{"compound": "Cs2SnCdI6", "space_group": "P4/m", "system": "-0.75% biaxial strain in the (100) plane", "method": "SevenNet-0 (machine-learned potential)", "strain-induced change in total energy [meV per atom]": 0.403, "direction-averaged in-plane stress σ_ip (positive for tension) [GPa]": -0.187}
{"compound": "Ca4ZnO5", "space_group": "I4/mmm", "method": "DFT-PBE", "theoretical E_g (direct) [eV]": 2.621}
{"compound": "HfZrMoN3", "space_group": "P3m1", "method": "DFT-PBE", "ρ_calc [g/cc]": 9.847, "mean nearest-neighbor separation [Å]": 2.200, "lattice constant a [Å]": 3.236, "unit cell dimension c [Å]": 15.16, "mean Mo-site bond distance (CN = 6) [Å]": 2.215}
{"compound": "CoPdCuIn", "space_group": "F4̄3m, no. 216", "method": "PET-OMat-S (machine-learned potential)", "remark": "without LO-TO splitting", "ω_max(Γ) [1/cm]": 194}
{"compound": "CaTiO3", "space_group": "R-3", "method": "rev-vdW-DF2", "remark": "doubtful", "harmonic average of the effective mass of holes over crystal directions [m_0]": 2.132}
{"compound": "CdSnO3", "space_group": "Cm", "method": "DFT (LDA)", "mean atomic volume [Å³/atom]": 12.2}
{"compound": "ordered InGa₀.₅Al₀.₅O₃", "space_group": "Cm, no. 8", "method": "DFT-PBEsol", "remark": "doubtful", "harmonic average of the effective mass of holes over crystal directions [m_0]": 2.013}
{"compound": "RuW₇", "space_group": "Im3̄m, no. 229", "method": "DFT-PBE", "mean atomic volume [Å³/atom]": 15.9}
{"compound": "RuIr₃O₈", "space_group": "R3̄, no. 148", "system": "(0001) in-plane biaxial strain of -0.8%", "method": "DFT-PBE", "strain along the (0001) plane normal [%]": 0.576}
{"compound": "sodium monoxide", "space_group": "P6₃/mmc, no. 194", "method": "DFT (r2SCAN)", "remark": "doubtful: the cell is unstable against strain in DFT", "elastic modulus C11 [GPa]": 89.37, "elastic modulus C12 [GPa]": 89.79, "elastic modulus C13 [GPa]": 23.85, "elastic modulus C33 [GPa]": 43.01, "elastic modulus C44 [GPa]": 37.49}
{"compound": "BiAlO₃", "space_group": "R3̄, no. 148", "system": "P = 4.5 GPa", "method": "DFT (LDA)", "theoretical E_g (direct) [eV]": 2.851}
{"compound": "VNiSi", "space_group": "F-43m", "method": "DFT-PBEsol", "remark": "doubtful: it includes the strain energy of another functional's geometry", "formation enthalpy [eV per atom]": -0.36}
{"compound": "LaNiAl", "space_group": "P6̄2m, no. 189", "system": "fixed LaNiZn cell", "method": "DFT (LDA)", "theoretical bandgap energy [eV]": 0.00, "experimental value": "unstrained LaNiAl (phase not stated): band gap = 0 eV (a metal, no gap)"}
{"compound": "Dy₂SmMn₂Ge₂", "space_group": "Pbcm, no. 57", "method": "DFT-PBE", "formation enthalpy [eV per atom]": -0.42}
{"compound": "HfVMn", "space_group": "Imma", "method": "LAK", "electronic DOS in a window of about ±0.2 eV centered on the Fermi energy [states/eV per atom]": 0.507}
{"compound": "barium metatitanate", "space_group": "Amm2, no. 38", "method": "DFT-PBE", "remark": "doubtful", "harmonic average of the effective mass of holes over crystal directions [m_0]": 1.429}
{"compound": "ordered Ga₀.₅Al₀.₅As₀.₂₅Sb₀.₇₅", "space_group": "R3m, no. 160", "system": "uniaxial strain ∥ [0001]: -2.25%, transverse dimensions constant", "method": "DFT (r2SCAN)", "mean nearest-neighbor separation [Å]": 2.564, "smallest first-neighbour distance of aluminum [Å]": 2.551, "distance from Al to its farthest first-shell neighbor [Å]": 2.636}
{"compound": "Tl2Ga2Se3Te", "space_group": "P3m1", "system": "+2.4% uniaxial strain along [11-20]", "method": "PET-MAD-S 1.6+D3(BJ) (machine-learned potential)", "mean atomic volume [Å³/atom]": 28.8}
{"compound": "post-perovskite calcium ruthenium trioxide", "method": "LAK", "electronic DOS in a window of about ±0.2 eV centered on the Fermi energy [states/eV per atom]": 0.601}
{"compound": "Ag₂AsO₃F", "space_group": "C2/c, no. 15", "method": "SevenNet-0 (machine-learned potential)", "remark": "without LO-TO splitting", "ω_max(Γ) [1/cm]": 757}
{"compound": "Hg2SSe", "space_group": "P3m1", "system": "+2% uniaxial strain along [0001]", "method": "DFT-PBEsol", "lowest optical-branch frequency at the BZ center (negative for an imaginary mode) [1/cm]": 22.54}
{"compound": "niobium monophosphide", "space_group": "I4₁md, no. 109", "system": "+2.25% biaxial strain in (001), no Poisson relaxation", "method": "DFT-PBE", "strain-induced change in total energy [meV per atom]": 22.55, "direction-averaged in-plane stress σ_ip (positive for tension) [GPa]": 9.450}
{"compound": "Fe₂Co₃Ni", "space_group": "Cm, no. 8", "method": "RPBE", "magnetic moment per atom [μB per atom]": 1.85}
{"compound": "ST12 germanium", "method": "GFN1-xTB (tight binding)", "polycrystalline P-wave velocity [km/s]": 4.522, "speed of sound (shear waves, polycrystal) [km/s]": 2.668, "θ_D from the mean sound velocity [K]": 312.3, "experimental value": "Ge (Fd-3m): longitudinal speed of sound = 5400 m/s, or 5.4 km/s, Debye temperature = 374 K (compiled low-temperature limit); Ge (cubic, Fd-3m): transverse speed of sound = 3.207 km/s (0 K)"}